Relaxed structures from a DFT study of Mo on Hf's site in HfS2 (P-3m1)

They can include metastable forms and reference structures, such as a clean host or a free molecule. Learned potentials proposed many of the starting structures, and made any amorphous part.

A periodic cell (Hf17MoS36, charge -1, net moment 1 μB), relaxed in DD-RSH-CAM:
54
Lattice="10.8913 0 0 5.4457 9.4321 0 0 0 11.7602" pbc="T T T"
Hf 7.33 0.007 0
Hf 3.665 6.343 0.003
Hf 10.902 6.305 0.034
S 3.627 2.098 1.423
S 7.263 2.103 1.427
S 10.89 2.061 1.426
S 5.448 5.242 1.429
S 9.072 5.24 1.42
S 12.716 5.235 1.418
S 7.225 8.407 1.429
S 10.889 8.403 1.418
S 14.559 8.409 1.435
S 1.817 1.05 4.441
S 5.448 1.049 4.444
S 9.078 1.046 4.444
S 3.631 4.196 4.442
S 7.261 4.194 4.449
S 10.896 4.194 4.441
S 5.444 7.338 4.44
S 9.079 7.339 4.442
S 12.711 7.337 4.436
Hf 0.004 -0.001 5.876
Hf 3.63 0.003 5.877
Hf 1.818 3.143 5.876
Hf 5.442 3.144 5.881
Hf 9.082 3.142 5.876
Hf 7.259 6.296 5.876
Hf 10.898 6.291 5.871
Hf 14.523 6.292 5.876
Hf 12.709 9.428 5.876
S 3.629 2.095 7.315
S 7.263 2.095 7.309
S 10.897 2.095 7.31
S 5.446 5.243 7.311
S 9.079 5.244 7.305
S 12.709 5.24 7.309
S 7.264 8.388 7.313
S 10.89 8.385 7.31
S 14.525 8.385 7.311
S 1.78 1.032 10.316
S 5.449 1.037 10.334
S 9.113 1.033 10.321
S 3.623 4.207 10.333
S 7.268 4.201 10.329
S 10.89 4.202 10.321
S 9.077 7.336 10.322
S 12.711 7.341 10.325
S 5.448 7.38 10.324
Hf 5.438 3.136 11.718
Hf 12.673 3.1 11.747
Mo 0.001 0.004 11.756
Hf 9.102 3.109 11.752
Hf 7.239 6.33 11.757
Hf 9.007 9.43 11.75

A periodic cell (Hf17MoS36, charge -2), relaxed in DD-RSH-CAM:
54
Lattice="10.8913 0 0 5.4457 9.4321 0 0 0 11.7602" pbc="T T T"
Mo 0.033 0.034 0.014
Hf 9.1 3.139 0.005
Hf 7.254 6.335 0.002
Hf 7.401 0.031 0.053
Hf 10.951 6.338 0.058
Hf 3.715 6.433 0.055
S 3.591 2.092 1.431
S 7.262 2.141 1.448
S 10.847 2.061 1.45
S 12.733 5.237 1.409
S 5.467 5.251 1.45
S 9.095 5.27 1.426
S 10.885 8.431 1.413
S 7.192 8.386 1.45
S 14.571 8.438 1.522
S 10.89 4.187 4.443
S 12.712 7.338 4.449
S 1.813 1.049 4.45
S 9.072 1.046 4.451
S 5.45 1.053 4.454
S 3.632 4.194 4.454
S 7.258 4.186 4.456
S 5.441 7.336 4.458
S 9.077 7.335 4.452
Hf 3.63 0.005 5.885
Hf 10.888 0.003 5.886
Hf 5.441 3.145 5.896
Hf 9.078 3.139 5.883
Hf 12.705 3.146 5.882
Hf 3.629 6.287 5.889
Hf 7.257 6.288 5.887
Hf 10.897 6.285 5.874
Hf 12.707 9.431 5.883
S 3.624 2.096 7.321
S 7.26 2.096 7.321
S 10.894 2.099 7.316
S 5.443 5.241 7.326
S 9.079 5.241 7.312
S 12.704 5.237 7.319
S 7.261 8.386 7.314
S 10.888 8.378 7.313
S 14.52 8.383 7.32
S 1.803 1.055 10.245
S 9.152 1.067 10.342
S 7.256 4.207 10.34
S 10.889 4.224 10.323
S 9.088 7.343 10.325
S 5.49 7.425 10.338
S 12.753 7.383 10.347
S 5.462 1.038 10.374
S 3.612 4.243 10.377
Hf 3.486 0.008 11.734
Hf 12.627 3.039 11.73
Hf 5.397 3.137 11.717

A periodic cell (Hf17MoS36, charge -2, net moment 2 μB), relaxed in DD-RSH-CAM:
54
Lattice="10.8913 0 0 5.4457 9.4321 0 0 0 11.7602" pbc="T T T"
Mo 0.005 0.001 0
Hf 7.319 0.005 0
Hf 3.665 6.33 0.002
Hf 7.246 6.319 0
Hf 10.905 6.295 0.043
Hf 9.027 9.426 0
S 3.637 2.098 1.427
S 7.262 2.1 1.43
S 10.892 2.078 1.428
S 5.45 5.234 1.431
S 9.079 5.239 1.431
S 12.717 5.235 1.428
S 7.245 8.391 1.429
S 10.895 8.395 1.428
S 14.547 8.396 1.431
S 1.817 1.054 4.439
S 5.447 1.058 4.436
S 9.076 1.055 4.439
S 3.634 4.202 4.441
S 7.26 4.201 4.439
S 10.892 4.202 4.44
S 5.447 7.346 4.437
S 9.075 7.348 4.435
S 12.709 7.348 4.434
Hf 3.633 0.002 5.88
Hf 7.262 0.001 5.88
Hf 1.819 3.14 5.881
Hf 5.448 3.141 5.884
Hf 9.075 3.14 5.881
Hf 3.634 6.292 5.879
Hf 7.26 6.289 5.879
Hf 10.894 6.293 5.876
Hf 5.446 9.43 5.88
S 3.634 2.085 7.327
S 7.262 2.083 7.328
S 10.892 2.085 7.32
S 5.446 5.229 7.323
S 9.079 5.231 7.319
S 12.709 5.231 7.319
S 7.265 8.376 7.32
S 10.894 8.377 7.324
S 14.521 8.377 7.322
S 1.799 1.037 10.33
S 5.451 1.038 10.333
S 9.1 1.042 10.331
S 3.629 4.198 10.333
S 7.268 4.195 10.328
S 10.894 4.2 10.329
S 9.085 7.332 10.329
S 12.709 7.335 10.331
S 5.454 7.356 10.332
Hf 5.443 3.139 11.716
Hf 9.098 3.114 11.759
Hf 12.678 3.103 11.759
